- TeBr2Cl2 in P2/c: r²SCAN+rVV10 calculated Kane energy of the transition across the least direct gap 1.83 eV
- TiRe2Al in Fm-3m: BEEF-vdW net magnetic moment 0.0 μB per atom
- NaPd2Sb in Fm-3m: PBEsol formation energy -0.4 eV per atom
- CaZn2Ga2 in I4/mmm: phonons alone in PBEsol, at 300 K mean free path of electrons at 300 K 10.3 nm
- BaAu2O2 in I41/amd: r2SCAN formation energy -1.3 eV per atom
- ScAlCO in R-3m: PBE0 formation energy -1.9 eV per atom
- CaCo2Si2 in I4/mmm: r2SCAN width of the hyperbolic range of photon energy 0.00 eV, chroma C* 13, lightness L* 69, redness a* 12, yellowness b* -4, least plasma energy over polarisations 3.70 eV
- cesium hexafluorogermanate (Cs2GeF6) in Fm-3m: r2SCAN volume 20 Å³ per atom [measured: volume 20.18 Å³/atom (diffraction)]